{"compound": "AsVO4", "space_group": "Cmcm", "method": "PBE", "net spin moment [μ_B/atom]": 0.33}
{"compound": "CdHgZn6S8", "space_group": "P3m1", "system": "+2.25% shear strain between [11-20] and [1-100]", "method": "PBEsol", "electron effective mass [m_e]": 0.16}
{"compound": "WGeSi", "space_group": "I4mm", "system": "-0.75% biaxial strain in the (001) plane", "method": "SevenNet-l3i5 (machine-learned potential)", "V/N [Å³ per atom]": 14.3}
{"compound": "Mg5MnSe2Te4", "space_group": "Cm", "method": "PBE", "density ρ [g/cc]": 3.730, "mean NN distance [Å]": 2.649, "cell length a [Å]": 7.727, "cell parameter along the b axis [Å]": 13.44, "unit cell dimension c [Å]": 7.244, "conventional unit cell angle β [°]": 90.05}
{"compound": "YCoO3 (yttrium cobaltite)", "space_group": "R3c, No. 161", "method": "PBE", "calculated direct gap E_g,dir [eV]": 0.383}
{"compound": "CuBiAsCl", "space_group": "R3m", "system": "at 4 GPa", "method": "PBE+D3(BJ)", "cell length a [Å]": 3.782, "unit cell dimension c [Å]": 23.56, "density ρ [g/cc]": 6.535, "mean NN distance [Å]": 2.405, "shortest As–neighbor distance in the first coordination shell [Å]": 2.308, "longest As bond length in the first coordination shell [Å]": 2.308}
{"compound": "ordered Nb0.5Ta0.5C", "space_group": "R-3m, No. 166", "method": "PET-OMAD-S (machine-learned potential)", "V/N [Å³ per atom]": 11.0}
{"compound": "WMoTe4", "space_group": "P-6m2", "system": "+1.5% biaxial strain in the (0001) plane, other dimensions held", "method": "optB88-vdW", "lowest optical phonon frequency at Γ (imaginary shown as negative) [cm⁻¹]": 18.41}
{"compound": "Ga3TeSeS", "system": "sheet, +3% equibiaxial in-plane strain", "method": "PBE", "calculated direct gap E_g,dir [eV]": 1.312}
{"compound": "TaN", "space_group": "P-62m", "system": "+3% biaxial strain in the (0001) plane", "method": "PBEsol", "V/N [Å³ per atom]": 11.8, "experiment": "unstrained TaN (P-62m): volume 11.34 Å³/atom (diffraction)"}
{"compound": "La2VMoN4", "space_group": "P-6m2, No. 187", "method": "PET-MAD-S 1.6 (machine-learned potential)", "V/N [Å³ per atom]": 12.5}
{"compound": "tetragonal potassium bifluoride", "method": "HSE06+D3(BJ)", "calculated direct gap E_g,dir [eV]": 9.377}
{"compound": "TaCrC2", "space_group": "P4/mmm, No. 123", "method": "optB86b-vdW", "V/N [Å³ per atom]": 10.2}
{"compound": "In2Al2GaP5", "space_group": "C2", "method": "GFN1-xTB (tight binding)", "compression modulus [GPa]": 71}
{"compound": "ZrO2", "space_group": "P42/nmc", "system": "+1.12% shear strain between [110] and [001]", "method": "HSE06@PBE", "calculated electronic band gap [eV]": 6.10, "experiment": "unstrained ZrO2 (tetragonal, P42/nmc): band gap 5.8 eV"}
{"compound": "La4S5O", "space_group": "Cm, No. 8", "method": "PBEsol", "remark": "doubtful: it includes the strain energy of another functional's geometry", "formation energy [eV atom⁻¹]": -2.45}